First-principles data

When SnReCo$_{2}$ [Fm-3m] is calculated with r²SCAN, the net spin moment is 1.25 μB per atom.
We ran r²SCAN on KCrTi$_{3}$O$_{8}$ [Cm] and found that its net spin moment is 0.00 μB per atom.
When Mn$_{2}$Ni$_{4}$SnGe [R$\bar{3}$m] is calculated with r²SCAN, the net spin moment is 1.11 μB per atom.
When HoAu$_{4}$ [I4/m] is calculated with GGA-PBE (remark: 4f moments left out), the net spin moment is 0.00 μB per atom.
We ran GGA-PBE on CaHfF6 [Fm-3m] and found that its net spin moment is 0.00 μB per atom.
When Li$_{2}$In$_{3}$ [P4/m] is calculated with r²SCAN, the net spin moment is 0.00 μB per atom.
We ran r²SCAN on Cs$_{3}$AsF$_{6}$ [C2/m] and found that its net spin moment is 0.00 μB per atom.
We ran r2SCAN+rVV10 on Cs$_{2}$AuICl$_{6}$ [C2/m] and found that its net spin moment is 0.00 μB per atom.
When BeCO3 [P4122] is calculated with GGA-PBE, the net spin moment is 0.00 μB per atom.
When Ca$_{3}$PbHfO$_{6}$ [R$\bar{3}$c] is calculated with r²SCAN, the net spin moment is 0.00 μB per atom.
We ran GGA-PBE on LaCoGe [I41md] and found that its net spin moment is 0.00 μB per atom.
When LaGdI$_{6}$ [R3] is calculated with r²SCAN (remark: the magnetic order is undecided), the net spin moment is 0.88 μB per atom.
We ran r²SCAN on ThPb [Amm2] and found that its net spin moment is 0.00 μB per atom.
We ran r²SCAN on LiPbOBr [P4/nmm] and found that its net spin moment is 0.00 μB per atom.
We ran r²SCAN on Ca2Co11Ni6 [R-3m] and found that its net spin moment is 1.20 μB per atom.
When NaCaC$_{2}$N [Cm] is calculated with r²SCAN, the net spin moment is 0.00 μB per atom.
We ran r2SCAN+rVV10 on SrCaNCl [P2$_{1}$/m] and found that its net spin moment is 0.00 μB per atom.
When KScTa$_{2}$O$_{7}$ [I$\bar{4}$m2] is calculated with HSE, the net spin moment is 0.00 μB per atom.
When La$_{3}$Ta$_{2}$N$_{6}$ [I4/mmm] is calculated with r²SCAN, the net spin moment is 0.00 μB per atom.
When InAlTeO6 [P312] is calculated with r²SCAN, the net spin moment is 0.00 μB per atom.
When VO [Cmcm] is calculated with r2SCAN+U, the net spin moment is 0.00 μB per atom.
When CsKPdPo$_{2}$ [Pmmn] is calculated with r²SCAN, the net spin moment is 0.00 μB per atom.
We ran r²SCAN on CsBO2 [R-3c] and found that its net spin moment is 0.00 μB per atom.
When GdMg (Pm-3m) is measured, the net moment is 2.5 μB/atom (roughly, the net moment of a canted state, at a low temperature, by magnetisation measurements). When B2 GdMg [Pm$\bar{3}$m] is calculated with GGA-PBE, the net spin moment is 3.80 μB per atom.